Simulation summary

MACE-MPA-0+D3(BJ) (machine-learned potential) gives hexagonal Gd2O3 [P-3m1] a volume of 14.1 Å³/atom. As measured, Gd2O3 (Ia-3) has a volume of 15.70 Å³/atom (diffraction).
r²SCAN gives tetragonal ZrGa<sub>3</sub> [I4/mmm, no. 139] (remark: without LO-TO splitting) a highest zone-center phonon frequency of 251 cm-1.
PBE0 gives CuTaS3 [Pnma] (-2.25% uniaxial strain along [001]) (remark: doubtful: the step to a band edge, which was taken from another method's bands, may not hold here) a calculated band gap of 1.65 eV. As measured, unstrained CuTaS3 (Pnma) has a band gap of 1.24 eV (photoluminescence).
LDA (VWN) predicts that TiGeO4 [Cmmm] (on the lattice of SnGeO4) has a calculated band gap of 0.70 eV.
revPBE predicts that palladium has a density of states within about 0.2 eV of the Fermi level of 2.252 states/eV per atom, a mean Fermi velocity of 2.663 10⁵ m/s, a shear modulus (Hill average) of 39.68 GPa, a Young's modulus (Hill average) of 109.8 GPa, an elastic constant C11 of 182.6 GPa and an elastic constant C12 of 143.7 GPa. Experiment gives it a shear modulus of 44 GPa (fcc), a Young's modulus of 121 GPa (fcc, 293 K, dynamic), a C11 of 227.1 GPa (single crystal, 300 K) and a C12 of 176.1 GPa (fcc).
PW91 gives cubic perovskite europium titanate a largest spin moment on one atom of 6.878 μB.
LDA predicts that trigonal HfSTe [P3m1, no. 156] (uniaxially strained by +2% along [11-20]) has a density of states within about 0.2 eV of the Fermi level of 0.208 states/eV per atom and a mean Fermi velocity of 3.761 10⁵ m/s.
LDA gives cubic sodium thioarsenate [I-43m, no. 217] a volume of 20.3 Å³/atom.
PBE+D3+SOC gives Cd2SnGeO6 [R3] a mean electron effective mass of 0.13 m_e.
AM05 gives rokühnite (H<sub>4</sub>FeO<sub>2</sub>Cl<sub>2</sub>) a largest spin moment on one atom of 3.572 μB.
r²SCAN gives trigonal NbBGe<sub>2</sub> [P3m1, no. 156] a volume of 17.2 Å³/atom.
LDA predicts that orthorhombic Ag<sub>4</sub>SSe [Amm2, no. 38] (remark: doubtful: it includes the strain energy of another functional's geometry) has a formation energy of 0.07 eV/atom.
PBE+D3(BJ) gives rhombohedral Al<sub>2</sub>PAs [R3m, no. 160] a calculated band gap of 1.43 eV.
PBE+D3(BJ) gives orthorhombic Mo<sub>2</sub>S<sub>3</sub>Se [Imm2, no. 44] (biaxially strained by -1.5% in the (001) plane) a volume of 17.4 Å³/atom.
PBEsol predicts that Fe5Co2Pd2Mn [Amm2] has a volume of 11.9 Å³/atom.
LDA gives cubic cuprous oxide [Pn-3m, no. 224] an elastic constant C11 of 135.2 GPa, an elastic constant C12 of 136.8 GPa and an elastic constant C44 of -11.30 GPa. Measurements on it find a C11 of 126.1 GPa (cuprite, 293 K), a C12 of 105 GPa and a C44 of 13.6 GPa (cuprite, 293 K).